First-principles data

InScAsCl in R3m, pressurized to 4 GPa | DFT (LDA) | computed band gap: 1.03 eV
geikielite (MgTiO3) in R-3, -3% uniaxial strain along [11-20], other dimensions held | DFT-PBEsol | computed band gap: 3.53 eV [measured: unstrained MgTiO3 (geikielite, R-3): band gap = 3.7 eV]
ZrO2 in C2/m | LAK | computed band gap: 5.04 eV [measured: ZrO2 (P21/c): band gap = 5.5 eV]
GeSi2 in Imm2, +0.8% biaxial strain in the (001) plane | GW (G0W0 from PBE) | computed band gap: 0.86 eV
Sn2GeSi5 in Pm, under biaxial strain of +3% in the (100) plane | DFT-PBEsol | computed band gap: 0.00 eV
wurtzite AlN in P63mc, ε_[0001] = +0.5%, uniaxial | GW (G0W0 from LDA) | computed band gap: 5.85 eV [measured: unstrained AlN (hexagonal, P63mc): band gap = 6.0 eV]
L10 AlMn | WC | computed band gap: 0.00 eV
wurtzite InP | DFT-HSE06 | computed band gap: 1.56 eV [measured: InP (P63mc): band gap = 1.42 eV (nanostructure, 300 K, photoluminescence)]